Cd4 Mg1 Se6 Zn1 (Pm), Sb replacing Se (site 2 of 6), 1 out of 12 by PBEsol+D3(BJ) (remark: doubtful: the moment doesn't fit the electron count, so bands are partly filled on this k-mesh) => calculated widest band gap in the vicinity of the Fermi level 0.337 eV, calculated energy of the lowest unoccupied state relative to the highest occupied state 0.000 eV
Li2Zn2AsP (P-4m2) by MACE-MPA-0 (machine-learned potential) => mean atomic volume 16.8 Å^3/atom
Mn1 O4 Si1 (Cmmm), neutral vacancy on the Si sublattice, calculated in a cell of 36 atoms by PBE => mean radial displacement of the defect's first coordination shell (positive outward) 0.177 Å, largest displacement magnitude among host-lattice atoms 0.234 Å
Al3 Ce1 (Pm-3m), (111)-oriented surface, 5.0 Å thick by PBEsol => electron work function 3.34 eV
B1 N1 (P-6m2), free-standing 2D crystal, 5L by r2SCAN+rVV10 => cleavage energy 0.41 J/m2
In3GaAl2P2As4 (P1) by PBEsol => E_form -0.31 eV/atom
Fe2 O3 (R-3c) by PET-OMat-S (machine-learned potential) => mean atomic volume 10.6 Å^3/atom; vs experimental value: Fe2 O3 (C2/c): volume 10.07 Å³/atom (293 K, diffraction)
MnCo (P-6m2), (11-20) surface, 4.9 Å film by PBEsol (remark: doubtful) => ⟨d_NN⟩ 2.291 Å, slab thickness d between the centres of the outermost atoms 3.435 Å, shortest interatomic distance d_min 2.273 Å